ZrTiO4 in Cmmm, -1.5% uniaxial strain along [001]; GGA-PBE (remark: without LO-TO splitting); top optical phonon: 764 cm⁻¹ [measured: unstrained ZrTiO4 (zirconium titanate, Zr/Ti disordered, Pbcn): highest zone-centre phonon 790 cm⁻¹ (powder, Raman spectroscopy)]
tetragonal MgZnTe2 in P-4m2, No. 115; GGA-PBEsol (remark: without LO-TO splitting); top optical phonon: 274 cm⁻¹
trigonal Ba4AlGa3Si4H4 in P3m1, No. 156; MACE-MPA-0 (machine-learned potential) (remark: without LO-TO splitting); top optical phonon: 1212 cm⁻¹
tetragonal MnFePtNi in P4mm, No. 99; PET-OMat-S (machine-learned potential) (remark: without LO-TO splitting); top optical phonon: 245 cm⁻¹
trigonal Cu2AuIn2 in P3m1, No. 156; PET-OMat-S (machine-learned potential) (remark: without LO-TO splitting); top optical phonon: 193 cm⁻¹
monoclinic ZrTiS4 in P2/c, No. 13; PET-OMat-S (machine-learned potential) (remark: without LO-TO splitting); top optical phonon: 397 cm⁻¹
Sc3Ga2N5 in Immm, on the lattice of Sc3In2N5; GGA-PBEsol (remark: without LO-TO splitting); top optical phonon: 547 cm⁻¹
trigonal Al4TeSe2S in P3m1, No. 156; PBE+D3(BJ) (remark: without LO-TO splitting); top optical phonon: 461 cm⁻¹